Formula & Space group & System & Functional & Result & observed \\
\hline
MgHg$_2$ & I4/mmm, #139 & - & DFT-r2SCAN & magnetic moment 0.0 μB per atom & - \\
MnPdCuGe & I$\bar{4}$m2, #119 & - & DFT-r2SCAN & largest atomic moment 3.98 μB; magnetisation 0.86 T; size of the spin polarisation at Fermi level 12 %; lead of parallel spins over the best other order 7.1 meV per magnetic atom & - \\
Na3ScI6 & P-31c & - & DFT-HSE06 & computed least direct gap 3.61 eV & - \\
Pb$_2$WO$_5$ & C2/m, #12 & - & r2SCAN+U & volume 18 Å³ per atom & - \\
Nb$_2$NiOs$_5$ & I4/mmm, #139 & - & DFT-r2SCAN & magnetic moment 0.0 μB per atom & - \\
LiYGa & Immm, #71 & - & DFT-PBE & formation energy -0.4 eV per atom & - \\
Sm$_3$Lu$_3$MoTe$_2$ & P$\bar{6}$2m, #189 & - & DFT-r2SCAN & volume 28 Å³ per atom & - \\
CoSc$_2$CrO$_6$ & R3, #146 & - & DFT-PBE & formation energy -2.5 eV per atom & - \\
KBiP2O7 & P1 & - & DFT-r2SCAN & electronic permittivity by r2SCAN 2.90 & - \\
BaHfN$_2$ & P4/nmm, #129 & start: r²SCAN & G₀W₀@r2SCAN & least direct gap by G0W0 from r2SCAN 2.64 eV & smallest direct gap 2.18 eV (298 K, diffuse reflectance) \\
chromium selenide bromide & Pmmn, #59 & - & r2SCAN+rVV10 & computed least direct gap 0.56 eV & - \\
Co7Ge & Im-3m & compare: mixture & DFT (LDA) & computed band gap in LDA 0.00 eV & - \\
MgVO$_2$ & I4$_1$/amd, #141 & start: r²SCAN & DFT (r2SCAN) & band gap of the r2SCAN run from which G0W0 starts 1.62 eV & - \\
U2SeS & R-3m & - & DFT-r2SCAN & largest atomic moment 2.47 μB; magnetisation 0.00 T; size of the spin polarisation at Fermi level 0.0 %; lead of parallel spins over the best other order -11 meV per magnetic atom & - \\
Pm$_3$Ac$_2$S$_4$ & P$\bar{3}$m1, #164 & - & r2SCAN+rVV10 & density 6.90 g/cm³; energy above competing phases 38 meV/atom; states at Fermi level 0.48 per eV per atom & - \\
GdPtGe & P-6m2 & - & DFT-r2SCAN & formation energy -1.1 eV per atom & - \\
CsNa$_2$BO$_3$ & Pmmn, #59 & - & r2SCAN+rVV10 & magnetic moment 0.0 μB per atom & - \\
Ba$_2$Bi$_2$Te$_2$S$_3$ & P$\bar{4}$m2, #115 & - & DFT-HSE06 & computed least direct gap 0.85 eV & - \\
Zr$_8$Co$_9$Sb$_8$ & F$\bar{4}$3m, #216 & - & DFT-r2SCAN & largest atomic moment 1.60 μB; magnetisation 0.08 T; size of the spin polarisation at Fermi level 85 %; lead of parallel spins over the best other order 44 meV per magnetic atom & - \\
brannerite cadmium metavanadate & - & - & r2SCAN+U & volume 12 Å³ per atom & volume 12.01 Å³/atom (diffraction) \\
CdSeO4·H2O & P21/c & - & DFT-r2SCAN & formation energy -1.0 eV per atom & CdSeO4(H2O)1 (phase not stated): formation enthalpy -225.2 kcal/mol, or -1.085 eV/atom (298 K) \\
KCu$_2$As$_4$ & Fddd, #70 & - & DFT-r2SCAN & density 5.08 g/cm³; energy above competing phases 14 meV/atom; cohesive energy 3.09 eV/atom; states at Fermi level 0.21 per eV per atom & - \\
Rb$_2$NaAu$_7$ & P3m1, #156 & - & DFT-r2SCAN & density 10.10 g/cm³; energy above competing phases 66 meV/atom; cohesive energy 2.91 eV/atom; states at Fermi level 0.26 per eV per atom & - \\
Ba$_2$VWO$_6$ & Fm$\bar{3}$m, #225 & double counting: following, kelvin: 600 & PBEsol+DMFT at 600 K & magnetic ions' share of the states at the poorer edge of the gap by DMFT, taken as 0 if there is no gap or a wide band sets it 6 % & - \\